Simulation summary

Calculations on ZnW<sub>2</sub>Ti<sub>3</sub> (Cmmm, orthorhombic) with MACE-MPA-0 (machine-learned potential) yield an arithmetic mean of the Voigt and Reuss shear moduli of 62.52 GPa, a VRH Young's modulus of 162.2 GPa, a Poisson's ratio (Hill) of 0.297, a longitudinal acoustic velocity (polycrystalline average) of 4.612 km/s, a shear sound speed (polycrystalline) of 2.479 km/s and a Θ<sub>D</sub> (elastic) of 329.2 K.
Calculations on Sn<sub>2</sub>VTa (I4mm, tetragonal) (external pressure of 1 GPa) with r2SCAN+rVV10+SOC yield an average volume per atom of 20 Å³/atom.
Calculations on SnZrSr<sub>2</sub>O<sub>6</sub> (Pm, monoclinic) with HSE yield a calculated bandgap of 4.5 eV.
Calculations on Sn<sub>2</sub>VTiO<sub>8</sub> (Immm, orthorhombic) with AM05 yield a largest on-site spin moment of 0.935 μ_B.
With SCAN+rVV10, we obtain for Hf<sub>2</sub>S<sub>3</sub> (R-3m, rhombohedral) a calculated bandgap of 0.0 eV.
With r²SCAN, we obtain for Au<sub>2</sub>KCsF<sub>8</sub> (Imm2, orthorhombic) (remark: without LO-TO splitting) a highest optical phonon frequency at Γ of 595 cm⁻¹.
Calculations on Sc2Pt2BiSb (P-4m2) with r²SCAN yield a theoretical density of 10.16 g cm⁻³, a mean nearest-neighbor separation of 2.770 Å, a mean separation ⟨d⟩ between antimony and its 4 closest neighbors of 2.744 Å and a mean separation ⟨d⟩ between bismuth and its 4 closest neighbors of 2.820 Å.
With GGA-PBEsol, we obtain for Zn<sub>6</sub>S<sub>2</sub>TeSe<sub>3</sub> (P1, triclinic) (+1.5% uniaxial strain parallel to [001]) (remark: doubtful) a mean clamped-ion dielectric constant of 7.347 and a directionally averaged long-wavelength refractive index of 2.711.
With HSE03, we obtain for FeAlH6 (R-3) a min. optical phonon freq. at Γ (imag. as negative) of 220.5 cm⁻¹.
With HSE12, we obtain for Al<sub>2</sub>GaB<sub>2</sub>N<sub>5</sub> (Imm2, orthorhombic) a calculated lowest direct band-gap energy E<sub>dir</sub> of 4.678 eV.
With PET-OMat-S+D3(BJ) (machine-learned potential), we obtain for Sn<sub>7</sub>GeAs<sub>8</sub>Se<sub>8</sub> (P2, monoclinic) (external pressure of 3 GPa) a min. optical phonon freq. at Γ (imag. as negative) of 22.61 cm⁻¹.
Calculations on ScSbNi2O6 (R3) (-1% biaxial strain in the (11-20) plane) with vdW-DF2 (remark: not the ground state) yield a net magnetization of 0.4 μ_B/atom.
With TM, we obtain for iron monosilicide (FeSi) (Pm-3m, cubic) (external pressure of 3 GPa) an average volume per atom of 10 Å³/atom.
Calculations on Bi<sub>2</sub>Pd<sub>8</sub>PtNi (C2/m, monoclinic) (external pressure of 6 GPa) with DFT-LDA yield a N(E) within ~0.4 eV of E<sub>F</sub> of 0.867 states/eV per atom.
With GGA-PBEsol, we obtain for HfK<sub>2</sub>Cl<sub>2</sub>I<sub>4</sub> (C2/m, monoclinic) (+1.2% uniaxial strain parallel to [001]) a total energy per atom referenced to zero strain of 0.313 meV/atom and an axial stress under uniaxial loading (tensile positive) of 0.228 GPa.
Calculations on Zr<sub>2</sub>TiHfS<sub>6</sub>Se<sub>2</sub> (Cm, monoclinic) with optPBE-vdW (remark: doubtful) yield a CBM effective mass of 0.65 m_e.
With SevenNet-l3i5 (machine-learned potential), we obtain for Ca<sub>4</sub>LiB<sub>3</sub>N<sub>6</sub> (Im-3m, cubic) an average volume per atom of 13 Å³/atom. As measured, it has a volume of 12.86 Å³/atom (diffraction).
With r²SCAN, we obtain for Y3NiIn2Al3 (P-62m) an average volume per atom of 21 Å³/atom.
With rSCAN, we obtain for BaSiCl<sub>5</sub>F (I4mm, tetragonal) (remark: doubtful: it includes the strain energy of another functional's geometry) a mixing energy relative to BaSiF<sub>6</sub> and BaSiCl<sub>6</sub> in the Fm-3m structure of -8.963 meV/atom.
With SevenNet-l3i5 (machine-learned potential), we obtain for Mn<sub>2</sub>GeTe<sub>4</sub> (I-42m, tetragonal) (remark: doubtful: it relaxed to a cell whose proportions differ from the given one's by over 8%) a min. optical phonon freq. at Γ (imag. as negative) of 47.63 cm⁻¹.
Calculations on dipalladium silicide (Pd<sub>2</sub>Si) (P4/nmm, tetragonal) with HSE (remark: doubtful: it includes the strain energy of another functional's geometry) yield a formation energy per atom of -0.8 eV per atom. In the lab, Pd2Si (P-62m) shows a formation enthalpy of -240 kJ/mol (298 K).
Calculations on Co<sub>4</sub>As<sub>4</sub>SeS<sub>3</sub> (R3, rhombohedral) with r²SCAN yield a hole conductivity effective mass (directional harmonic mean) of 0.467 m_e and a maximum zone-centre phonon frequency ω<sub>max</sub> of the modelled cell of 389.1 cm⁻¹.
Calculations on PtIrFeV (Pmmm, orthorhombic) with WC (remark: doubtful) yield a net magnetization of 0.4 μ_B/atom.
With HISS, we obtain for Ga3AlPN3 (Pm) (+1.6% uniaxial strain along [100]) an average volume per atom of 13 Å³/atom.